Simulation summary

PET-OMat-S (machine-learned potential) gives Ca2AuCu3 (space group Cm) a mean atomic volume of 19.6 Å³/atom. HSE06 gives ZnV2O6 (space group C2) (remark: doubtful: it includes the strain energy of another functional's geometry) a formation enthalpy of -2.21 eV per atom. PBEsol gives MgHfCu4 (space group F-43m) a bulk modulus of 136 GPa. r2SCAN+D3(BJ) gives YScCu (space group P4/nmm) a mean atomic volume of 22.2 Å³/atom. AM05 gives Y2B2O4SeS (space group Cm) a formation enthalpy of -2.59 eV per atom. LDA gives Ga2SiTe (space group I-42d) (+1% [001] uniaxial strain) a computed direct gap Eg,dir of 0.730 eV. r2SCAN+rVV10 predicts that PbZn4Se3Te2 (space group R3m) has a mean atomic volume of 27.1 Å³/atom. As measured, unstrained KSbS2 (C2/c) has a band gap of 1.67 eV (polycrystal, 300 K, database entry flagged as not calculated). B1WC predicts that KSbS2 (space group C2/c) (ε = +1.5% along [010], all other strain components zero) has a computed E_gap of 2.44 eV. LDA gives BaPt2As (space group I-42d) a mean atomic volume of 26.3 Å³/atom. PBEsol+U predicts that SrPbFeBiO6 (space group F-43m) (lattice fixed to that of SrPbFeNbO6) has a magnetic moment per atom of 0.50 μB per atom. GAM predicts that MgZnSi (space group F-43m) has a mean density of states in a window of roughly ±0.2 eV centred on EF of 0.184 states/eV per atom, an average Fermi velocity of 7.706 10⁵ m/s, a Hill-averaged shear modulus GH of 30.09 GPa, a VRH Young's modulus of 78.40 GPa, a single-crystal elastic constant C11 of 90.12 GPa and a single-crystal elastic constant C12 of 54.40 GPa. TM predicts that Mg3NP (space group Pm-3m) has a computed direct gap Eg,dir of 1.769 eV. PBEsol predicts that RhPt2Zn (space group P4/mmm) has a bulk modulus of 244 GPa. Measurements on unstrained Cu2GeS3 (Cc) find a band gap of 1.65 eV (powder, 295 K, quantum-efficiency edge). HISS predicts that monoclinic Cu2GeS3 (space group Cc) (+1.6% [001] uniaxial strain) has a computed E_gap of 1.93 eV. TM predicts that LiPd2Au9 (space group P-3m1) has a formation enthalpy of -0.15 eV per atom. As measured, MoTe2 (P63/mmc) has a volume of 24.96 Å³/atom (diffraction). rev-vdW-DF2 predicts that 2H-MoTe2 (space group P63/mmc) has a mean atomic volume of 25.4 Å³/atom.